DFT results

According to hybrid DFT (HSE06), the (11-20) surface of MgCrF6 in P312 (9.6 Å film) (remark: doubtful: this k-mesh is coarse for a metal) has an electron affinity of 9.1 eV.
According to SCAN+rVV10, the (0 1 0) facet of BaAuBiSe₃ in P2₁/m (6.4 Å film) (remark: doubtful: the cells may differ in a second way, such as a distortion that only some of them made, so their differences needn't come from the stated change) has an electron affinity of 3.5 eV.
According to SCAN, a nanosheet of ε-InSe (2 layers) has an electron affinity of 4.5 eV. As measured, InSe (layered, R3m) has an electron affinity of 4.45 eV (few layers).
According to DFT-PBEsol, the (1 0 0) facet of Cs₂MoOBr₅ in I4mm (3.7 Å film) has an electron affinity of 4.5 eV.
At the hybrid DFT (HSE06) level, the (010) surface of In4AlAs3Sb2 in Cm (6.5 Å film) shows an electron affinity of 4.3 eV.
According to DFT-PBEsol, the (0 1 0) facet of Rb₂CaSn₂Se₄ in C2/m (6.2 Å film) (remark: doubtful: the cell's symmetry or starting geometry may have kept it from a lower structure) has an electron affinity of 2.9 eV.
According to DFT-PBEsol, the (1 1 0) facet of Ag₂SiAs₂ in I4̄2d (14.4 Å film) has an electron affinity of 4.2 eV.
According to BEEF-vdW, a nanosheet of ZrTiS₄ in P2/m (2 layers) has an electron affinity of 6.0 eV.